Simulation summary

At the mBJ level, BaSrLaTaO<sub>6</sub> (space group Cm) shows a calculated direct gap E<sub>g</sub>,dir of 5.141 eV.
At the PET-MAD-S 1.6 (machine-learned potential) level, Sc2Pd2ZnAu (space group Amm2) shows a min. optical phonon freq. at Γ (imag. as negative) of 16.55 cm^-1.
At the DD-r2SCANH level, MgCd<sub>2</sub>PClI<sub>2</sub> (space group Pm) shows a calculated direct gap E<sub>g</sub>,dir of 3.160 eV.
At the MACE-MPA-0 (machine-learned potential) level, YHgO<sub>6</sub>I (space group P312) shows a heat of formation of -1.35 eV per atom.
According to HSE, FrKF<sub>2</sub> (space group R-3m) has a calculated E<sub>gap</sub> of 6.91 eV.
At the r²SCAN level, Ta5NbC6 (space group P-62m) shows a mass per unit volume of 12.21 g/cm3, an average nearest-neighbor distance of 2.166 Å, a lattice parameter along the a axis of 5.291 Å, a cell length c of 5.999 Å, an average distance from Ta to its 3 nearest neighbors of 2.180 Å and an average distance from Nb to its 3 nearest neighbors of 2.174 Å.
According to r²SCAN, Zn2HfO4 (space group Imma) has an effective mass of electrons of 0.32 m₀.
As measured, BiVO4 (C2/c) has a static permittivity of 68 (polycrystal, microwave measurement at 5 GHz). At the r²SCAN level, tetragonal scheelite BiVO<sub>4</sub> shows a static relative permittivity of 74.5.
At the GGA-PBEsol level, Zn<sub>5</sub>Se<sub>2</sub>Te<sub>3</sub> (space group R3m) shows a min. optical phonon freq. at Γ (imag. as negative) of 29.85 cm^-1, an isotropic average of the lattice thermal conductivity tensor at 300 K of 9.302 W m⁻¹ K⁻¹, a lattice thermal conductivity perpendicular to the c axis at 300 K of 10.06 W m⁻¹ K⁻¹ and a mean κ<sub>lat</sub> of the monoisotopic crystal at T = 300 K of 9.643 W m⁻¹ K⁻¹.
According to rVV10, BiAsS<sub>3</sub> (space group Pmn2<sub>1</sub>) has an effective mass of electrons of 0.44 m₀.
According to MACE-MPA-0 (machine-learned potential), Pd<sub>3</sub>InSnBi (space group R3) has a single-crystal elastic constant C44 of 26.70 GPa, a Poisson's ratio (Hill) of 0.440, an isotropic aggregate V<sub>P</sub> of 2.821 km/s, a transverse sound velocity v<sub>t</sub> of the polycrystalline aggregate of 0.923 km/s and a Debye temperature from elastic constants of 113.3 K.
According to vdW-DF3-opt2, Sr2SCl2 (space group R-3m) (on the lattice of Sr2SBr2) (remark: without LO-TO splitting) has a highest optical phonon frequency at Γ of 232 cm^-1.
According to HSE, MgAg<sub>2</sub>SiTe<sub>4</sub> (space group I-4) has a Debye temperature from elastic constants of 178.8 K.
At the PET-MAD-S 1.6 (machine-learned potential) level, Ga<sub>5</sub>N<sub>4</sub>P (space group R3m) shows an incompressibility of 153 GPa.
At the GGA-PBEsol level, pyrite PtN<sub>2</sub> (biaxial ε<sub>∥</sub> = +1.6%, (001) plane) shows an atomic volume of 9.5 Å³ per atom.
At the HSEsol+SOC level, ZrAuAg<sub>2</sub> (space group Pmm2) shows a calculated E<sub>gap</sub> of 0.00 eV.
At the r2SCAN-L level, TaV<sub>2</sub>C<sub>2</sub> (space group R-3m) shows a density of states N(E) averaged over approximately E<sub>F</sub> ± 0.2 eV of 0.534 states/eV per atom.
At the HSE level, CsTl<sub>2</sub>InCl<sub>6</sub> (space group R3) (at the lattice parameters of CsK<sub>2</sub>InCl<sub>6</sub>) shows a calculated direct gap E<sub>g</sub>,dir of 4.674 eV.
At the PET-MAD-S 1.6 (machine-learned potential) level, Pd<sub>7</sub>In (space group I4/mmm) (+1% strain applied along the [100] axis) shows an atomic volume of 15.4 Å³ per atom.
At the r2SCAN+D3(BJ) level, Ru<sub>2</sub>Al<sub>3</sub> (space group P-3m1) shows a density of states N(E) averaged over approximately E<sub>F</sub> ± 0.2 eV of 0.337 states/eV per atom, an unscreened plasma energy averaged over polarisation directions of 3.908 eV, a basal-plane Drude plasma energy ħω_p of 4.220 eV, a direction-averaged ρλ of 19.42 10⁻¹⁶ Ω m², a basal-plane ρλ of 17.23 10⁻¹⁶ Ω m² and a c-axis resistivity scaling figure of merit (ρ<sub>0λ</sub>) of 26.01 10⁻¹⁶ Ω m².
According to r²SCAN, AlTaO<sub>4</sub> (space group C2/c) (remark: doubtful) has a static relative permittivity of 20.6.
Measurements on unstrained MnCo2Si (L21, Fm-3m) find an ordered moment of 3.6 μB (for Mn). According to HSE, full-Heusler MnCo<sub>2</sub>Si (biaxial ε<sub>∥</sub> = -0.5%, (001) plane) has a density of states N(E) averaged over approximately E<sub>F</sub> ± 0.2 eV of 0.221 states/eV per atom, a spin polarization around the Fermi energy of 57.39 %, a largest single-site spin moment (m<sub>max</sub>) of 3.464 Bohr magnetons, an energy relative to the unstrained structure of 0.648 meV atom⁻¹ and a mean in-plane stress (negative in compression) of -1.752 GPa.
At the HSE level, ZrAuCu<sub>4</sub> (space group F-43m) (biaxial ε<sub>∥</sub> = -1.6%, (111) plane) shows a density of states N(E) averaged over approximately E<sub>F</sub> ± 0.2 eV of 0.414 states/eV per atom, an energy relative to the unstrained structure of 6.683 meV atom⁻¹ and a mean in-plane stress (negative in compression) of -4.855 GPa.
At the r²SCAN level, CaMn2As2 (space group P-3m1) (+2% biaxial strain in the (0001) plane) (remark: not the ground state) shows a calculated E<sub>gap</sub> of 0.00 eV.